DFT results

| formula | space group | theory | result | measured |
|---|---|---|---|---|
| orthorhombic Zr$_{2}$Zn$_{3}$Sn | Fmmm | DFT (r2SCAN) | ⟨V$_{Bader}$⟩(Zr) 16.3 Å3; ⟨V$_{Bader}$⟩(Zn) 17.2 Å3; ⟨V$_{Bader}$⟩(Sn) 25.2 Å3 | - |
| tetragonal MoRh$_{4}$Pt$_{4}$ | I4/mmm | DFT (r2SCAN) | ⟨V$_{Bader}$⟩(Mo) 11.8 Å3; ⟨V$_{Bader}$⟩(Rh) 14.0 Å3; ⟨V$_{Bader}$⟩(Pt) 15.7 Å3 | - |
| orthorhombic Pd$_{6}$Cu$_{5}$Ga | Cmmm | DFT (r2SCAN) | ε″ (interband, 0.5 eV) 29; ε″ (interband, 0.75 eV) 22; ε″ (interband, 1 eV) 33; ε″ (interband, 1.25 eV) 33; ε″ (interband, 1.5 eV) 30; ε″ (interband, 2 eV) 18 | - |
| triclinic K$_{2}$MnSe$_{2}$S | P$\bar{1}$ | r2SCAN+rVV10 | zz component of the Mn electric-field-gradient tensor in its principal axis system -1.77 ×10²¹ V/m²; EFG asymmetry (Mn) 0.65; magnitude of C$_{Q}$(Mn) 14.1 MHz; max. NQR freq. (Mn) 3.95 MHz; zz component of the S electric-field-gradient tensor in its principal axis system -5.12 ×10²¹ V/m²; EFG asymmetry (S) 0.43 | - |
| Er2Si2O7 | P21/c | DFT (r2SCAN) | shear elastic modulus 71.4 GPa; Young modulus 185 GPa; Poisson's ratio 0.30; ρ$_{calc}$ 6.03 g/cm³; bulk modulus 151 GPa; universal anisotropy factor A$_{U}$ 1.0 | Young's modulus 144 GPa (polycrystal, nanoindentation), density 5.93 g/cm³ (type D (monoclinic), powder, X-ray density) |
| monoclinic Cs2EuP2O7 | C2/c | r2SCAN shifted to the HSE06 gap | zero-frequency electronic refractive index 1.64; high-frequency relative permittivity 2.67; RI at 589 nm 1.66; long-wavelength Δn 0.025; birefringence (λ = 589 nm) 0.025; V$_{d}$ 40 | - |
| trigonal NaBaScF$_{6}$ | P$\bar{3}$1c | DFT (r2SCAN) | hole eff. mass (ab plane) 18 m_0; m$_{h}$* along c 11 m_0 | - |
| Li3SrNbN3 | R-3 | r2SCAN shifted to the HSE06 gap | direct absorption onset at α = 1 μm⁻¹ 3.26 eV; calculated optical absorption onset relative to E$_{g}$ 0.00 eV; direct absorption onset at α = 10 μm⁻¹ 3.37 eV; 589 nm absorption coefficient due to k-conserving transitions 0.00 per μm; η$_{max}$ of an ideal 0.5 μm thick solar cell (direct transitions only) 2.5 % | - |